DFT results

PET-MAD-S 1.6 (machine-learned potential) gives Sc3BSn (Pm-3m) (remark: without LO-TO splitting) a highest Γ-point phonon frequency of 498 cm-1. Experiment gives unstrained P3N5 (Imm2) a volume of 9.25 Å³/atom (diffraction). PET-OMat-S (machine-learned potential) gives gamma-P3N5 (Imm2, no. 44) (-1.2% isotropic strain within the (001) plane) a V/N of 9.5 Å^3/atom. LAK gives YGaN2 (R-3m) a V/N of 12.3 Å^3/atom. MACE-MPA-0 (machine-learned potential) predicts that tetragonal Fe3PtCo (P4mm, no. 99) has a V/N of 12.7 Å^3/atom.